SevenNet-l3i5 (machine-learned potential) gives YScO₃ [R3̄c] a formation enthalpy of -3.45 eV per atom.

SevenNet-l3i5 (machine-learned potential) predicts that FeBrCl [P4/nmm] has a formation enthalpy of -0.12 eV per atom.

PBEsol gives ZnPtF₆ [R3̄] (+0.5% uniaxial strain along [11-20]) (remark: doubtful) a harmonic mean of the directional hole effective masses of 3.191 m_e.

PBE predicts that YGe₂NbO₈ [I4̄] has an elastic stiffness coefficient c33 of 232.4 GPa, an elastic stiffness coefficient c44 of 47.04 GPa, a νH of 0.332, a longitudinal sound velocity vl (polycrystalline) of 6.878 km/s, a transverse sound velocity vt of the polycrystalline aggregate of 3.447 km/s and a Debye temperature (elastic) of 517.4 K.

PBE+D3 predicts that In₄Se₃S [P3m1] (P3m1 order with 0% unlike pairs) has a harmonic mean of the directional hole effective masses of 0.139 m_e.

r2SCAN predicts that MgMn₄S₆ [R3̄] has a formation enthalpy of -1.06 eV per atom.

GW (G0W0@PBEsol) predicts that GeZrO₄ [Pmmn] has a calculated energy gap of 2.65 eV.

LDA predicts that AlGaO3 [Pnma] (on the lattice of ScGaO3) has a calculated energy gap of 1.74 eV. Experiment gives AlGaO3 (alloy, R-3c) a band gap of 6.45 eV (film, XPS energy-loss onset).

PBE gives PbCdSTe [Pmm2] (remark: doubtful) a density of states within about 0.2 eV of the Fermi energy of 0.203 states/eV per atom.

PBEsol gives InF₃ [R3̄c] (remark: doubtful: two programs disagree under PBEsol) a harmonic mean of the directional hole effective masses of 2.804 m_e.

r2SCAN predicts that Rb₂MnC₂O₆ [Fdd2] has a magnetic moment per atom of 0.00 Bohr magnetons per atom.

LDA gives AgSbCl₄ [P3m1] a formation enthalpy of -0.69 eV per atom.

PBE predicts that 4H-Ag [P63/mmc] (started as P63/mmc) has a density of states within about 0.2 eV of the Fermi energy of 0.278 states/eV per atom, an intraband plasma frequency ωp (isotropic average) of 8.825 eV, an ab-plane unscreened plasma frequency of 8.834 eV, a ħω_p,c of 8.807 eV, an orientation-averaged ρλ product of 8.796 10⁻¹⁶ Ω m² and a ρλ perpendicular to the c-axis of 8.638 10⁻¹⁶ Ω m². Measurements on Ag (Fm-3m) find a plasma energy of 9 eV (approximate, Drude plasma energy), a plasma energy of 9.01 eV (Drude fit by eye to infrared optical constants) and a plasma energy of 9.02 eV (Drude fit to optical data).

PBEsol predicts that Ta₂O₅ [Cmmm] (+4.5% uniaxial strain along [100]) has a maximum distance from O to its first-shell neighbors of 2.150 Å and an average Poisson strain of -1.156 %.

PBE0@PBE gives YNbO₄ [P2₁/c] (+2.4% biaxial strain in the (001) plane) a calculated energy gap of 4.85 eV. Experimentally, unstrained YNbO4 (monoclinic fergusonite, C2/c) has a band gap of 4.55 eV (powder, UV-vis diffuse reflectance).

PBEsol gives BaSrNbPbO6 [Pmmm] a formation enthalpy of -2.45 eV per atom.

r2SCAN+rVV10 gives PtSTe [R3m] a volume of 21.9 Å^3/atom.

LDA gives Co4NiPtCu2 [P2/m] a volume of 11.0 Å^3/atom.

PBEsol gives ScVZn₂ [P4/mmm] (spins alternating (110) planes) a magnetic moment per atom of 0.00 Bohr magnetons per atom.

PBEsol gives MnNF [Pmn2₁] (-1% uniaxial strain along [001]) a calculated energy gap of 0.00 eV.

PBEsol predicts that Si₅Ge₃ [P4̄3m] (at 2 GPa) has an a of 5.471 Å, a mass density of 3.634 g cm⁻³, an average nearest-neighbour interatomic distance of 2.357 Å, a minimum first-shell distance around Si of 2.345 Å, a maximum distance from Si to its first-shell neighbors of 2.377 Å and a volumetric strain of -2.217 %.

PBEsol predicts that Y₃GaN₄ [P4̄3m] has a volume of 16.2 Å^3/atom.

PET-OMAD-S (machine-learned potential) predicts that GaAl₂ [P3̄m1] (-1.5% uniaxial strain along [0001]) (remark: without LO-TO splitting) has a highest phonon wavenumber at q = 0 (without LO–TO splitting) of 288 1/cm.

PBEsol predicts that VNbO₄ [Pc] (-1.6% biaxial strain in the (001) plane) has a volume of 10.6 Å^3/atom.